{"compound": "Zn2AuAlSe4", "space_group": "I-42m", "method": "r²SCAN", "heat of formation [eV atom⁻¹]": -0.71}
{"compound": "NaSr4GaAs2Te3", "space_group": "P21/c", "method": "r2SCANh", "heat of formation [eV atom⁻¹]": -1.52}
{"compound": "CaZrO3", "space_group": "R3c", "method": "r²SCAN", "net magnetization [μ_B/atom]": 0.00}
{"compound": "PtCu2Zn", "space_group": "P4/mmm", "method": "r²SCAN", "net magnetization [μ_B/atom]": 0.00}
{"compound": "spinel ZnIn2O4", "system": "ion: H, by: interstitial, directions: 1", "method": "r2SCAN (on a learned potential's structures, which DFT didn't relax again where its forces were small, with any size correction from that potential's own relaxations)", "hydrogen interstitial migration energy along the most favorable pathway [eV]": 0.48}
{"compound": "Cu2TiO3", "space_group": "P63/mmc", "system": "spin-unpolarized", "method": "HSE06", "computed band gap [eV]": 3.75}
{"compound": "ScHfN2", "space_group": "P63/mmc", "method": "r²SCAN", "heat of formation [eV atom⁻¹]": -2.04}
{"compound": "Sr4SnO6", "space_group": "R-3c", "method": "r²SCAN", "heat of formation [eV atom⁻¹]": -2.74}
{"compound": "Rb2Hf4Zr2C3O6", "space_group": "P21/c", "method": "r²SCAN", "net magnetization [μ_B/atom]": 0.00}
{"compound": "Na2GeO3", "space_group": "C2/m", "method": "r²SCAN", "heat of formation [eV atom⁻¹]": -1.88}
{"compound": "ZnAl2As2Te", "space_group": "Pmn21", "method": "r²SCAN", "bulk modulus K [GPa]": 66}
{"compound": "La2W2O9", "space_group": "P21/c", "system": "(010)-oriented surface", "method": "r²SCAN", "surface energy [J m⁻²]": 0.93}
{"compound": "GdYSiO5", "space_group": "P21/c", "method": "HSE06", "computed band gap [eV]": 6.51}
{"compound": "TmRhGe", "space_group": "Pnma", "system": "(210)-oriented surface", "method": "r²SCAN", "E_vac − E_F [eV]": 3.97}
{"compound": "LiTaWO6", "space_group": "P-421m", "method": "HSE06", "computed band gap [eV]": 4.41}
{"compound": "HgZn2(SeH)Se2Cl", "space_group": "P21/m", "system": "(001)-oriented surface", "method": "HSE06, as a correction to r2SCAN+rVV10", "IP (HSE06, most stable facet) [eV]": 5.91, "electron affinity χ calculated with HSE06 [eV]": 3.91}
{"compound": "TiW8", "space_group": "I4/mmm", "method": "r²SCAN", "bulk modulus K [GPa]": 294}
{"compound": "TaAu12", "space_group": "Im-3", "method": "r²SCAN", "density [g/cm^3]": 18.01, "decomposition energy (negative if stable) [meV/atom]": 48, "cohesive energy per atom [eV atom⁻¹]": 3.71, "total density of states (TDOS) at E_F [per eV per atom]": 0.41}
{"compound": "V4S5", "space_group": "C2/m", "method": "r²SCAN", "heat of formation [eV atom⁻¹]": -1.24}
{"compound": "LiGe10MoTe8Se4", "space_group": "Cm", "method": "r2SCAN+rVV10", "modulus of elasticity in shear [GPa]": 25, "modulus of elasticity in tension [GPa]": 62}
{"compound": "CaZnPbAs2", "space_group": "R-3m", "method": "HSE06", "band gap E_g of an isolated single layer at the HSE06 level [eV]": 1.32}
{"compound": "LiIrPd3Zn3", "space_group": "Cmme", "system": "(001) surface", "method": "r²SCAN", "surface energy [J m⁻²]": 1.53}
{"compound": "MnAl7Nb8O31F", "space_group": "Pm", "method": "r²SCAN", "mean atomic volume [Å³ per atom]": 12.0}
{"compound": "Mg8Hg3TcTe12", "space_group": "P1", "system": "anion: Te", "method": "r2SCAN+rVV10", "energy change on hydrolysis to give H2Te [eV per H₂O]": -0.59}
{"compound": "Re3B4", "space_group": "Cmcm", "method": "r²SCAN", "mean atomic volume [Å³ per atom]": 9.9}
{"compound": "SrMgTaN3", "space_group": "Cmcm", "method": "HSE06", "computed band gap [eV]": 2.39}
{"compound": "LaNd6BiO12", "space_group": "R-3", "system": "(0001) surface", "method": "r2SCAN+rVV10", "remark": "about 0.7 eV more on a face of like energy; 4f levels left out", "ionisation energy I at the semilocal level [eV]": 3.16, "semi-local DFT electron affinity (EA) [eV]": -0.11}
{"compound": "half-Heusler ScPtSb", "space_group": "F-43m", "method": "r2SCAN+rVV10", "net magnetization [μ_B/atom]": 0.00}
{"compound": "Cd2C2O3SI4", "space_group": "P1", "method": "r²SCAN", "computed min. direct gap [eV]": 2.96}
{"compound": "W2CoB2", "space_group": "Immm", "method": "r²SCAN", "mean atomic volume [Å³ per atom]": 10.2, "observed": "volume = 10.26 Å³/atom (diffraction)"}
{"compound": "SrAl2O4", "space_group": "Fd-3m", "method": "r²SCAN", "density [g/cm^3]": 4.21, "decomposition energy (negative if stable) [meV/atom]": 326, "cohesive energy per atom [eV atom⁻¹]": 5.90}
{"compound": "La2LuZr4S10", "space_group": "C2/m", "method": "r²SCAN", "modulus of elasticity in shear [GPa]": 49, "modulus of elasticity in tension [GPa]": 124}